Simulation summary

Crystal	Space group	Case	experimental value	Theory	Result
Sr2Bi2O2S3	C2/m	-	-	HSE06 hybrid DFT	highest zone-centre vibrational wavenumber from HSE06, excluding the LO shift 591 cm⁻¹; Raman scattering efficiency of the strongest peak above 50 cm⁻¹ (HSE06) 2402.8 10⁻⁹ per cm and steradian; HSE06 Raman efficiency summed over all non-longitudinal modes above 50 cm⁻¹ 6887.9 10⁻⁹ per cm and steradian; area of the most intense Raman band as a percentage of the total spectral area (HSE06) 35 %; HSE06 Raman shift of the most intense line 255 cm⁻¹
Tc4FeAl5	Pmmm	(105) surface	-	r2SCAN meta-GGA	surface energy 1.91 J m⁻²
Ta5Mo4Fe	P4/mmm	-	-	r2SCAN meta-GGA	cell volume per atom 16.2 Å^3/atom
ordered Mg0.75Zn0.25Se (010)	Pmn21	-	-	r2SCAN meta-GGA	ionization energy 6.41 eV
CaIrF6	R-3	-	-	r2SCAN meta-GGA	D_calc 4.81 g/cc; E_hull (compound itself excluded from the hull) -63 meV atom⁻¹; atomisation energy per atom 4.45 eV atom⁻¹
Zn2CaF6	P-31m	-	-	r2SCAN meta-GGA	formation energy per atom -3.12 eV atom⁻¹
BiGaSe3	P21/m	-	-	derived from AMSET without the carriers' screening of phonons (r2SCAN's bands fitted to HSE06's, with spin-orbit coupling), and from the phonons' Boltzmann equation (r2SCAN+rVV10)	peak n-type ZT at 600 K with the lattice thermal conductivity scaled from 300 K 0.27
Zr2GeTe	P63/mmc	no spin	-	r2SCAN meta-GGA	formation energy per atom -0.91 eV atom⁻¹
Zn2SiO5	Imm2	-	-	r2SCAN meta-GGA	cell volume per atom 13.6 Å^3/atom
ZnGeO3 ilmenite	-	-	-	optB86b-vdW	D_calc 6.14 g/cc; E_hull (compound itself excluded from the hull) 14 meV atom⁻¹
orthorhombic VCrO4 (112)	Cmcm	-	-	r2SCAN meta-GGA	surface energy 1.02 J m⁻²
AgMgGaTe3	C2221	-	-	r2SCAN meta-GGA	cell volume per atom 31.7 Å^3/atom
TiSc2O5	Cmc21	-	-	HSE06 hybrid DFT	aa component of the lattice thermal conductivity tensor at room temperature (phonon Boltzmann equation, DFT-HSE06) 9.91 W/(m K); lattice thermal conductivity κ_b at room temperature from HSE06 BTE calculations 7.99 W/(m K); lattice thermal conductivity along the c axis at room temperature (BTE, HSE06) 9.61 W/(m K); phonon MFP at 50% of cumulative κ_L at room temperature from the HSE06 Boltzmann transport equation 49.9 nm; directionally averaged lattice thermal conductivity κ_L of the isotopically pure crystal at room temperature from the HSE06 phonon BTE 9.18 W/(m K); relative contribution of four-phonon processes to the scattering of heat-carrying modes at room temperature, from the Boltzmann transport equation with HSE06 7.1 %
Rb5AsS4Br2	Amm2	-	-	r2SCAN with independent particles and HSE06's gap, at 589 nm	refractive-index anisotropy Δn at 589 nm (when below the direct energy gap) 0.012; index of refraction at λ = 589 nm (if hν is below the direct bandgap) 1.80
CdS	P63mc	-	CdS (F-43m): volume = 24.81 Å³/atom (diffraction)	r2SCAN meta-GGA	cell volume per atom 25.4 Å^3/atom
MgTe	F-43m	temperature: 300	-	Boltzmann equation in PET-MAD, on a structure that the potential relaxed and DFT didn't	MLIP-BTE fraction of phonon thermal conductivity arising from intermode tunneling at room temperature 1.07 %; τ_4ph⁻¹/τ_tot⁻¹ for heat-carrying phonons at room temperature (machine-learned potential, Boltzmann equation) 19.0 %; phonon MFP at 50% of cumulative κ_L at room temperature from the Boltzmann transport equation with an MLIP 210.9 nm; κ_ph(300 K) along a from Boltzmann transport with a machine-learned force field 17.15 W/(m K); lattice contribution to the thermal conductivity along b at room temperature (Boltzmann transport, ML interatomic potential) 17.15 W/(m K); c-axis κ_lat at room temperature from Boltzmann transport with a machine-learned force field 17.15 W/(m K)